Computed values

- fluorite-type platinum dialuminide [Fm-3m, #225], (110) face, 12.6 Å film: DFT-PBE specific surface energy 1.3 J/m^2
- tetragonal indium phosphide [I-4m2, #119], point defect Sn_In, under -0.5% of biaxial strain in the (001) plane, 1 in 16: DFT-PBE (remark: doubtful) substitution energy E_sub 0.8 eV
- 3R-MoS2 [R3m], sheet, 4 layers: HSE06@PBE (remark: doubtful) ionization potential 5.5 eV [measured: MoS2 (2H monolayer, P63/mmc): ionisation energy 6.02 eV (monolayer, UPS)]
- silver oxide, slab cut parallel to the (111) plane, about 11 Å thick, with S for the outermost O: HSE06+D3(BJ) calculated energy gap 1.8 eV
- monoclinic Ga3Al2Sb5 [Cm, #8], point defect V_Sb^{0} (site 3 of 5), 30-atom cell: vdW-DF-cx calculated energy of the lowest unoccupied state relative to the highest occupied state 0.000 eV
- rutile germanium dioxide [P4_2/mnm, #136], (100) face, 6.6 Å film: LAK (remark: doubtful: it includes the strain energy of another functional's geometry) specific surface energy 1.2 J/m^2
- Mo3WSi8 [Immm], (010) surface, 7.8 Å film: PET-MAD-S 1.6 (machine-learned potential) specific surface energy 2.1 J/m^2
- GeCrTe3, point defect V_Cr^{0} in a sheet, 30-atom cell: DFT-r2SCAN (remark: doubtful: the moment doesn't fit the electron count, so bands are partly filled on this k-mesh) calculated largest E_g near the Fermi energy 0.366 eV, calculated energy of the lowest unoccupied state relative to the highest occupied state 0.000 eV
- trigonal In2SeS [P3m1, #156], free-standing 2D crystal, 1 layer: PBE+D3(BJ) harmonic mean of the directional hole effective masses 4.000 m_e
- rhombohedral RuNiGe4 [R-3m, #166], (11-20) face, 4.1 Å film: DFT-PBE work function 4.3 eV
- orthorhombic H2CrO2 [Cmc2_1, #36], free-standing 2D crystal, 2 layers: r2SCAN+rVV10 (remark: not the ground state) electron affinity χ 1.7 eV
- 4H-carbon, (0001) face, 12.4 Å film, hydrogen-capped: GLLB-SC calculated energy gap 5.9 eV [measured: bulk C (diamond): band gap 5.5 eV (indirect, CVD diamond, EELS)]